Calculated properties

When CaMg(CO3)2 (R-3) is measured, the refractive index is 1.6 (dolomite, powder, at 589 nm, average over orientations) and the size of the birefringence is 0.185 (dolomite, at 589 nm). dolomite calcium magnesium carbonate was studied in r2SCAN+D3 (remark: of the electrons alone, at long wavelengths), where its optical refractive index equals 1.63 and its birefringence equals 0.172.
Experimentally, Ag8GeS6 (Pna21) has a = 15.149, b = 7.476, c = 10.589 Å (diffraction, on the paper's own axes). orthorhombic Ag8GeS6 was studied in vdW-DF3-opt2 (remark: it relaxed far from the starting structure), where its a-axis lattice constant equals 15.118 Å, its b-axis length equals 7.428 Å and its c lattice constant equals 10.565 Å.
Measurements on CsAuI3 (I4/mmm) find a band gap of 1.31 eV (mixed-valence double perovskite, direct). Within G0W0 from PBE, tetragonal CsAuI3 perovskite (space group I4/mmm) (on the r2SCAN+rVV10 structure) is found to have a calculated band gap E_g of 0.82 eV.
Cs4Ge(P2Se6)2 (space group Pca21) was studied in r2SCANh, where its calculated lowest direct bandgap equals 2.39 eV.
Measurements on Fe4N (Pm-3m) find a saturation moment per atom of 1.8 μB (γ', 0 K). Within vdW-DF2, gamma′-tetrairon nitride is found to have a magnetic moment of 2.03 μB per atom.
Bi2Mo2O9 (space group P21/c) was studied in rev-vdW-DF2, where its a-axis lattice constant equals 11.897 Å, its b-axis length equals 10.853 Å, its c lattice constant equals 16.863 Å and its crystallographic angle β equals 134.63 °.
In experiments on LaB6 (Pm-3m), the C44 is 90.1 GPa (single crystal, 300 K, sound velocity). Within optB86b-vdW, lanthanum hexaboride (space group Pm-3m) is found to have an elastic constant C33 of 475 GPa, an elastic constant C44 of 89.8 GPa and an elastic constant C66 of 89.8 GPa.
Within MS2, NaAsS2 (space group P21/c) is found to have an a-axis lattice constant of 5.852 Å, a b-axis length of 11.518 Å, a c lattice constant of 5.560 Å and a crystallographic angle β of 90.55 °.